First-principles data

Ir3Si [I4/mcm] by PBEsol -> volume 13.6 Å³/atom
PbZn<sub>11</sub>S<sub>12</sub> [C2] by r²SCAN+rVV10 -> volume 19.9 Å³/atom
Na<sub>4</sub>Rh<sub>2</sub>As<sub>4</sub>H [P4/mnc] by r²SCAN+rVV10 -> volume 16.9 Å³/atom
Na<sub>2</sub>Er<sub>2</sub>Hg<sub>3</sub> [I4/mmm] by r²SCAN+rVV10 -> volume 25.8 Å³/atom
TlCu<sub>12</sub>In<sub>6</sub>Al<sub>5</sub>S<sub>24</sub> [P1] by r²SCANh -> volume 20.1 Å³/atom
Na<sub>9</sub>Ba<sub>10</sub>AgTe<sub>10</sub>F<sub>10</sub> [P-4] by r²SCAN+rVV10 -> volume 26.8 Å³/atom
Ba<sub>2</sub>CaO<sub>2</sub>I<sub>2</sub> [I4/mmm] by HSEsol -> volume 26.5 Å³/atom
Co<sub>2</sub>Ni<sub>3</sub>P<sub>3</sub> [I-4m2] by r2SCAN -> volume 12.4 Å³/atom
ordered In<sub>0.125</sub>Ga<sub>0.875</sub>Sb [F-43m] by r²SCAN+rVV10 -> volume 29.2 Å³/atom
BaAlSi [P-6m2] by r2SCAN -> volume 27.9 Å³/atom
Ta<sub>3</sub>BC<sub>2</sub> [Cmcm] by revTPSS -> volume 11.1 Å³/atom
Al<sub>2</sub>Te<sub>3</sub> (aluminum telluride) [Cc] by HSE06 -> volume 32.4 Å³/atom
RaAcS<sub>2</sub> [R-3m] by r2SCAN -> volume 31.7 Å³/atom
Cu<sub>12</sub>Cd<sub>6</sub>ThGe<sub>5</sub>Te<sub>24</sub> [C2] by HSEsol -> volume 28.5 Å³/atom
GaAsSe [Pnma] by r2SCAN -> volume 25.9 Å³/atom
CeHfO<sub>2</sub>N [Pna2<sub>1</sub>] by r2SCAN -> volume 13.7 Å³/atom
Sb2SiSe4 [P42/m] by r²SCAN+rVV10 -> volume 35.6 Å³/atom
zinc-blende cobalt(II) oxide by r²SCAN+U+rVV10 -> volume 11.7 Å³/atom; vs measured: CoO (Fm-3m): volume 9.65 Å³/atom (diffraction)
α-PbO2-type titanium dioxide by r²SCAN+rVV10 -> volume 10.2 Å³/atom; vs measured: TiO2 (P42/mnm): volume 10.39 Å³/atom (diffraction)
BiF<sub>5</sub> (bismuth pentafluoride) [Pnma] by r²SCAN+rVV10 -> volume 15.9 Å³/atom; vs measured: BiF5 (I4/m): volume 15.26 Å³/atom (diffraction)
Th<sub>7</sub>ZrN<sub>8</sub>H<sub>8</sub> [F-43m] by r2SCAN -> volume 14.1 Å³/atom
Ni<sub>3</sub>CrMo<sub>2</sub>O<sub>12</sub> [P-1] by r²SCAN+D4 -> volume 12.0 Å³/atom
ordered In<sub>1.5</sub>Ga<sub>0.5</sub>S<sub>3</sub> [I4<sub>1</sub>/amd] by r²SCAN+rVV10 -> volume 22.4 Å³/atom
Li<sub>2</sub>Mo<sub>2</sub>Se<sub>3</sub> [P-1] by r2SCAN -> volume 19.4 Å³/atom